{"compound": "CsF·2H2O", "space_group": "Pmc21", "method": "r²SCAN+rVV10", "electron mass (along a) [m_e]": 0.47, "electron mass (along c) [m_e]": 0.51, "electron mass (along b) [m_e]": 0.54}
{"compound": "Bi2RhMg8", "space_group": "C2/m", "method": "r2SCAN", "bulk modulus [GPa]": 42}
{"compound": "C10H16O5", "space_group": "P-1", "method": "r²SCAN+rVV10", "electron density of states mass [m_e]": 4.4, "effective density of conduction states at 300 K [per cm³]": 2.3e+20, "distance to the next conduction band [eV]": 0.10, "hole mass [m_e]": 8.7, "hole density of states mass [m_e]": 5.9, "effective density of valence states at 300 K [per cm³]": 3.6e+20}
{"compound": "CdCl6", "space_group": "P-1", "method": "r²SCAN+rVV10", "energy above hull [meV/atom]": 54, "cohesive energy [eV/atom]": 1.99, "density [g/cm³]": 2.98}
{"compound": "PdYGe2", "space_group": "Immm", "method": "r2SCAN", "absorption of a small sphere in water (400 to 700 nm) [μm²/μm³]": 15, "absorption of a small sphere in water (700 to 1350 nm) [μm²/μm³]": 5.7}
{"compound": "InRbCsCl3", "space_group": "C2/m", "method": "r²SCAN+rVV10 shifted to the HSE06 gap", "refractive index at long wavelengths": 1.82, "electronic permittivity": 3.32, "refractive index at 589 nm": 1.93, "birefringence at long wavelengths": 0.102, "birefringence at 589 nm": 0.244, "onset of direct absorption at 1 per μm [eV]": 2.67}
{"compound": "Ga3Ti12Ge", "space_group": "Pmmm", "method": "r2SCAN", "field gradient Vzz (Ge) [×10²¹ V/m²]": -1.35, "field gradient's asymmetry (Ge)": 0.17, "quadrupole coupling size (Ge) [MHz]": 6.38, "highest NQR line (Ge) [MHz]": 1.06}
{"compound": "C19H15N2P", "space_group": "P-1", "method": "r²SCAN+rVV10", "nearest neighbours (H–N) [Å]": 1.02, "nearest neighbours (C–H) [Å]": 1.08, "nearest neighbours (C–N) [Å]": 1.16, "nearest neighbours (C–C) [Å]": 1.38, "nearest neighbours (P–N) [Å]": 1.72}
{"compound": "PaK2F6", "space_group": "P-62m", "method": "HSE06", "sizes of the largest moments within atomic spheres (Pa) [μB]": 0.82}
{"compound": "Nb3VW4", "space_group": "P4/mmm", "method": "r2SCAN", "reflectance (450 nm) [%]": 55, "reflectance (550 nm) [%]": 56, "reflectance (633 nm) [%]": 58, "reflectance (650 nm) [%]": 60}
{"compound": "Ru2MoV3", "space_group": "P4/mmm", "method": "r2SCAN", "nearest neighbours (V–Mo) [Å]": 2.60, "nearest neighbours (V–Ru) [Å]": 2.60}
{"compound": "Y(CO3)(OH)", "space_group": "P212121", "method": "r²SCAN shifted to the HSE06 gap", "refractive index at long wavelengths": 1.73, "electronic permittivity": 2.99, "refractive index at 589 nm": 1.75, "birefringence at long wavelengths": 0.062, "birefringence at 589 nm": 0.065, "Abbe number": 63}
{"compound": "In3CrTi4", "space_group": "P4/mmm", "method": "r2SCAN", "calculated band gap [eV]": 0.00}
{"compound": "FeTe3O7Br", "space_group": "P21/c", "method": "HSE06", "sizes of the largest moments within atomic spheres (Fe) [μB]": 3.88, "sizes of the largest moments within atomic spheres (O) [μB]": 0.16}
{"compound": "YNi3P2", "space_group": "C2/m", "method": "r2SCAN", "nearest neighbours (Ni–P) [Å]": 2.17, "nearest neighbours (Y–P) [Å]": 2.83}
{"compound": "Ni21U2B6", "space_group": "Fm-3m", "method": "r2SCAN", "volume [Å³ per atom]": 10.1, "experimental value": "volume 10.40 Å³/atom (diffraction)"}
{"compound": "m = 4 monophosphate tungsten bronze W2O8P", "method": "r²SCAN+U", "wavelength (dip in reflectance) [nm]": 480, "reflectance (dip in reflectance) [%]": 4}
{"compound": "ordered FeSb0.5As1.5", "space_group": "Pm", "method": "r2SCAN", "states at Fermi level with spin-orbit coupling [per eV per atom]": 0.21}
{"compound": "ordered Cs0.625Rb0.375Cl", "space_group": "R-3m", "method": "r²SCAN+rVV10", "mean Bader basin volume (Cs) [Å³]": 39.5, "mean Bader basin volume (Rb) [Å³]": 29.6, "mean Bader basin volume (Cl) [Å³]": 39.8}
{"compound": "Rh3HfB", "space_group": "Pm-3m", "method": "r2SCAN", "bulk modulus [GPa]": 243}
{"compound": "PaRbN2", "space_group": "R-3m", "method": "r2SCAN", "formation energy [eV per atom]": -1.36}
{"compound": "K2P3", "space_group": "Fmmm", "method": "r²SCAN+rVV10", "volume [Å³ per atom]": 28.0}
{"compound": "Y13Gd3O24", "space_group": "C2", "method": "r2SCAN", "bulk modulus [GPa]": 147}
{"compound": "AlAuNiHf", "space_group": "P-3m1", "method": "r2SCAN", "formation energy [eV per atom]": -0.61}
{"compound": "Fe4Mn3", "space_group": "I4/mmm", "method": "r2SCAN", "reflectance (450 nm) [%]": 56, "reflectance (550 nm) [%]": 62, "reflectance (633 nm) [%]": 62, "reflectance (650 nm) [%]": 62}
{"compound": "Zn2AuPd", "space_group": "P4/mmm", "method": "r2SCAN", "states at the Fermi level [per eV per atom]": 0.28}
{"compound": "ZnMg6Ca2", "space_group": "C2/m", "method": "r2SCAN", "interband ε2 (3 eV)": 5.2, "interband ε2 (5 eV)": 1.7}
{"compound": "C11H12AgBrN2", "space_group": "P-1", "method": "r²SCAN+rVV10 shifted to the HSE06 gap", "onset of direct absorption at 1 per μm [eV]": 4.05, "calculated onset above band gap [eV]": 0.18, "onset of direct absorption at 10 per μm [eV]": 4.07, "direct absorption at 589 nm [per μm]": 0.00, "efficiency of an ideal solar cell 0.5 μm thick by direct absorption [%]": 0.0}
{"compound": "CrNiO4", "space_group": "C2/m", "method": "r²SCAN+U", "volume [Å³ per atom]": 11.9, "experimental value": "CrNiO4 (Cmcm): volume 11.57 Å³/atom (diffraction)"}
{"compound": "Rh3TiHf2", "space_group": "Immm", "method": "r2SCAN", "absorption of a small sphere in water (400 to 700 nm) [μm²/μm³]": 11, "absorption of a small sphere in water (700 to 1350 nm) [μm²/μm³]": 4.8}
{"compound": "TlK3I4", "space_group": "I4/mmm", "method": "r²SCAN+rVV10", "calculated band gap [eV]": 3.27}
{"compound": "Al2NbTi5", "space_group": "I4/mmm", "method": "r2SCAN", "bulk modulus [GPa]": 120}